Task: estimate the WC result for Zr₆C₂N (space group P3̄1m).
Answer: density of states within about 0.2 eV of the Fermi level 0.971 states/eV per atom

When unstrained CoPt (CuAuI type, P4/mmm) is measured, the ordered moment is 1.6 μB (for Co, atomically ordered).
Q: What does MS0 give for CoPt (space group P-3m1) (+1% biaxial strain in the (0001) plane)?
A: The density of states within about 0.2 eV of the Fermi level is 0.590 states/eV per atom, the mean Fermi velocity is 5.639 10⁵ m/s, the spin polarisation near the Fermi level is -37.15 % and the largest spin moment on one atom is 2.100 μB.

Q: What does PBEsol give for Hf₂GaN (space group R3̄m) (-0.5% axial strain in the [112̄0] direction)?
A: The density of states within about 0.2 eV of the Fermi level is 0.346 states/eV per atom, the mean Fermi velocity is 5.171 10⁵ m/s, the energy relative to the unstrained cell is 0.300 meV/atom and the uniaxial stress, positive in tension is -1.216 GPa.

Task: estimate the PBEsol result for VPtPdCu (space group F4̄3m).
Answer: density of states within about 0.2 eV of the Fermi level 1.171 states/eV per atom and mean Fermi velocity 2.049 10⁵ m/s

Q: What does r²SCAN give for Ce₂CoRuSi₂ (space group P4̄m2)?
A: The density of states within about 0.2 eV of the Fermi level is 0.833 states/eV per atom, the spin polarisation near the Fermi level is 50.91 % and the largest spin moment on one atom is 0.879 μB.

Q: What does r²SCAN give for MoRuCo (space group Amm2) (+1% biaxial strain in the (001) plane, other dimensions held)?
A: The density of states within about 0.2 eV of the Fermi level is 0.969 states/eV per atom, the energy relative to the unstrained cell is 5.253 meV/atom and the mean in-plane stress, positive in tension is 6.502 GPa.

Q: What does PBEsol give for BaYPt4 (space group F-43m)?
A: The density of states within about 0.2 eV of the Fermi level is 0.706 states/eV per atom.

Q: What does LDA (VWN) give for Ti₂Cr (space group I4/mmm)?
A: The density of states within about 0.2 eV of the Fermi level is 1.776 states/eV per atom and the mean Fermi velocity is 2.357 10⁵ m/s.

Task: estimate the r²SCAN result for La6SnPb2 (space group Amm2).
Answer: density of states within about 0.2 eV of the Fermi level 0.903 states/eV per atom

Q: What does PBEsol give for Mo₃Co₂Cu₃ (space group R32) (in the unit cell of Mo₃Rh₂Cu₃)?
A: The density of states within about 0.2 eV of the Fermi level is 0.946 states/eV per atom, the spin polarisation near the Fermi level is -3.31 %, the shear modulus (Hill average) is 54.29 GPa, the Young's modulus (Hill average) is 145.6 GPa, the elastic constant C11 is 223.6 GPa and the elastic constant C12 is 111.6 GPa.

Q: What does SG4 give for Y₄SeTe₅ (space group C2/m) (under biaxial strain of -1.2% in the (010) plane)?
A: The density of states within about 0.2 eV of the Fermi level is 0.160 states/eV per atom.

Task: estimate the PBEsol result for Ta₄Rh (space group I4/m) (+3% (001) biaxial strain, out-of-plane dimension fixed).
Answer: density of states within about 0.2 eV of the Fermi level 0.787 states/eV per atom, energy relative to the unstrained cell 43.64 meV/atom and mean in-plane stress, positive in tension 13.09 GPa

Q: What does PBEsol give for CoFe2Zn (space group P4mm)?
A: The density of states within about 0.2 eV of the Fermi level is 0.981 states/eV per atom, the mean Fermi velocity is 1.909 10⁵ m/s, the spin polarisation near the Fermi level is -53.49 % and the largest spin moment on one atom is 2.521 μB.

Q: What does r²SCAN give for VFeGa (space group I4mm)?
A: The density of states within about 0.2 eV of the Fermi level is 0.500 states/eV per atom, the mean Fermi velocity is 2.215 10⁵ m/s, the shear modulus (Hill average) is 95.16 GPa, the Young's modulus (Hill average) is 246.6 GPa, the elastic constant C11 is 334.7 GPa and the elastic constant C12 is 119.0 GPa.

Task: estimate the PBEsol result for Co₂IrNi (space group P4/mmm).
Answer: density of states within about 0.2 eV of the Fermi level 1.275 states/eV per atom, mean Fermi velocity 2.895 10⁵ m/s, spin polarisation near the Fermi level -11.24 %, shear modulus (Hill average) 130.0 GPa, Young's modulus (Hill average) 330.9 GPa and elastic constant C11 366.2 GPa

Task: estimate the r²SCAN result for Ni₂AuSn (space group Amm2).
Answer: density of states within about 0.2 eV of the Fermi level 0.647 states/eV per atom

Task: estimate the PBEsol result for yttrium hexaboride (space group Pm3̄m) (under biaxial strain of -2% in the (110) plane).
Answer: density of states within about 0.2 eV of the Fermi level 0.117 states/eV per atom, energy relative to the unstrained cell 7.640 meV/atom and mean in-plane stress, positive in tension -6.492 GPa

Q: What does MS-B86bl give for RhNiAl (space group P3m1)?
A: The density of states within about 0.2 eV of the Fermi level is 0.798 states/eV per atom, the spin polarisation near the Fermi level is 1.48 % and the largest spin moment on one atom is 0.863 μB.

Task: estimate the WC result for InAlS₂ (space group R3̄m).
Answer: density of states within about 0.2 eV of the Fermi level 0.096 states/eV per atom

Q: What does HSE06 give for Ba₂PtNi₃ (space group R3̄m)?
A: The density of states within about 0.2 eV of the Fermi level is 0.123 states/eV per atom.

Task: estimate the PBEsol result for Au₂CuPbTe₄ (space group I4̄2m).
Answer: density of states within about 0.2 eV of the Fermi level 0.523 states/eV per atom

Q: What does r²SCAN give for AlIn₂N₂P (space group P3m1)?
A: The density of states within about 0.2 eV of the Fermi level is 0.096 states/eV per atom.

Q: What does WC give for silicon ditelluride (space group I4/mcm) (at p = 1.5 GPa)?
A: The density of states within about 0.2 eV of the Fermi level is 0.490 states/eV per atom.

Task: estimate the r²SCAN result for W₂CrMn (space group Fm3̄m) (in the unit cell of V₂CrMn).
Answer: density of states within about 0.2 eV of the Fermi level 0.655 states/eV per atom, mean Fermi velocity 3.993 10⁵ m/s, shear modulus (Hill average) 189.6 GPa, Young's modulus (Hill average) 504.0 GPa, elastic constant C11 754.8 GPa and elastic constant C12 359.2 GPa

Q: What does HSE06 give for iridium monosilicide (space group Pmmn)?
A: The density of states within about 0.2 eV of the Fermi level is 0.297 states/eV per atom and the mean Fermi velocity is 7.407 10⁵ m/s.

Q: What does optB86b-vdW give for B20 chromium monogermanide?
A: The density of states within about 0.2 eV of the Fermi level is 0.996 states/eV per atom, the spin polarisation near the Fermi level is 27.23 % and the largest spin moment on one atom is 0.742 μB.

Task: estimate the r²SCAN result for Re₃Si (space group Fm3̄m).
Answer: density of states within about 0.2 eV of the Fermi level 0.682 states/eV per atom, mean Fermi velocity 4.299 10⁵ m/s, shear modulus (Hill average) 64.15 GPa, Young's modulus (Hill average) 181.0 GPa, elastic constant C11 413.2 GPa and elastic constant C12 299.9 GPa

Task: estimate the vdW-DF-cx result for SrAu₃Ni₂ (space group P6/mmm).
Answer: density of states within about 0.2 eV of the Fermi level 0.660 states/eV per atom and largest spin moment on one atom 0.000 μB

Task: estimate the MS0 result for AlW₃ (space group Immm).
Answer: density of states within about 0.2 eV of the Fermi level 0.647 states/eV per atom and mean Fermi velocity 4.182 10⁵ m/s

Experiment gives unstrained FeNi (alloy, Fm-3m) an ordered moment of 2.6 μB (for Fe, neutron diffuse scattering).
Task: estimate the PBEsol+SOC result for tetrataenite (FeNi) (+2.4% axial strain in the [001] direction).
Answer: density of states within about 0.2 eV of the Fermi level 0.652 states/eV per atom, largest spin moment on one atom 2.532 μB and largest orbital moment on one atom, in size 0.051 μB

Task: estimate the r²SCAN result for Pt₄In₃Ga (space group I4/mmm).
Answer: density of states within about 0.2 eV of the Fermi level 0.365 states/eV per atom

Q: What does PBEsol give for MoCoPt₂ (space group P4/mmm)?
A: The density of states within about 0.2 eV of the Fermi level is 1.317 states/eV per atom, the mean Fermi velocity is 2.676 10⁵ m/s, the spin polarisation near the Fermi level is 16.88 %, the largest spin moment on one atom is 0.633 μB, the magnetocrystalline anisotropy (positive for an easy axis) is -0.376 meV/atom and the magnetocrystalline anisotropy per volume (positive for an easy axis) is -4.355 MJ/m³.